First-principles data

Q: What does DFT (LDA) give for Tl2SiTeO6 (space group No. 163) (compare: mixture)?
A: The volume V calculated within the local density approximation (LDA) is 15.24 Å³ per atom and the E_f (LDA) is -1.708 eV per atom.

Task: estimate the r2SCAN+rVV10 result for Li2YAgP2 (space group P3m1).
Answer: magnetic moment 0.00 μB/atom

Task: estimate the DFT-r2SCAN result for Al2BeC2 (space group No. 166).
Answer: shear modulus 132 GPa and modulus of elasticity 318 GPa

Task: estimate the r2SCAN+rVV10 result for W3TeSe2S3 (space group P21).
Answer: theoretical electronic band gap 0.95 eV

Task: estimate the r2SCAN+rVV10 result for boron oxide (space group No. 193) (ISPIN = 1).
Answer: atomic volume 13.2 Å³ per atom
Experiment gives B2O3 (P3121) a volume of 9.05 Å³/atom (diffraction).

Q: What does DFT-HSE06 give for SrCa2H4Te (space group P4mm)?
A: The theoretical electronic band gap is 1.50 eV.

Q: What does DFT-r2SCAN give for SrAlNbO5 (space group C2/c)?
A: The ΔHf is -3.22 eV per atom.

Q: What does DD-r2SCANH with spin-orbit coupling give for WBiLuO6 (space group No. 9)?
A: The smallest vertical gap relative to the band gap Eg, both from DD-r2SCANH is 0.10 eV.

Task: estimate the HSEsol result for ordered Cs0.8Rb0.2Au (space group No. 83).
Answer: magnetic moment 0.00 μB/atom

Q: What does r2SCAN+D4 give for β-platinum(II) iodide?
A: The ΔHf is -0.19 eV per atom.
Experimentally, PtI2 (phase not stated) has a formation enthalpy of -17 kJ/mol (298.15 K).

Q: What does DFT-r2SCAN give for Mn3Ta3SiB2 (space group No. 189)?
A: The ΔHf is -0.52 eV per atom.

Task: estimate the DFT-PBEsol result for SnGe2O6 (space group No. 136).
Answer: theoretical electronic band gap 1.15 eV

Q: What does DFT-r2SCAN give for MoThB4 (space group No. 65)?
A: The atomic volume is 11.4 Å³ per atom.
When it is measured, the volume is 11.35 Å³/atom (diffraction).

Task: estimate the DFT-r2SCAN result for CdEuSi (space group No. 187).
Answer: ΔHf -0.41 eV per atom

Q: What does DFT-r2SCAN give for CrTlI3 (space group No. 15)?
A: The ΔHf is -0.64 eV per atom.

Q: What does DFT-r2SCAN give for PdMnLiGe (space group No. 216)?
A: The theoretical electronic band gap is 0.00 eV.

Task: estimate the DFT-r2SCAN result for Ni2Na2O4I (space group No. 12) (remark: the magnetic order is undecided).
Answer: site magnetic moment (max.) 0.82 Bohr magnetons, saturation magnetization 0.09 T and energy gain of the FM state over the most stable alternative spin configuration 0.0 meV per magnetic atom

Task: estimate the an optimally tuned hybrid with spin-orbit coupling result for LiSnF3 (space group R3m).
Answer: theoretical electronic band gap 6.39 eV

Q: What does DFT-PBE give for SnZrF6 (space group No. 225)?
A: The atomic volume is 22.1 Å³ per atom.
Measurements on SnZrF6 (P2/c) find a volume of 13.83 Å³/atom (295 K, diffraction).

Task: estimate the r2SCAN+rVV10 result for CrMgN2 (space group No. 122).
Answer: ΔHf -0.82 eV per atom

Task: estimate the r2SCAN+D4 result for XeO2F2 (space group No. 42).
Answer: ΔHf 0.11 eV per atom

Q: What does r2SCAN+rVV10 give for Pt2TlSe3 (space group No. 164)?
A: The atomic volume is 23.0 Å³ per atom.

Task: estimate the PBE+U result for CrFeTlF6 (space group No. 119).
Answer: crystallographic density Dx 5.17 g/cm^3

Task: estimate the DFT-r2SCAN result for FeNbSi (space group No. 62).
Answer: current spin polarization along the optimal direction 2 %, largest altermagnetic band splitting 0.40 eV, mean altermagnetic spin-splitting energy ⟨ΔE⟩ 0.082 eV and stabilization energy of the best altermagnetic state over the best non-altermagnetic state 61.4 meV per magnetic atom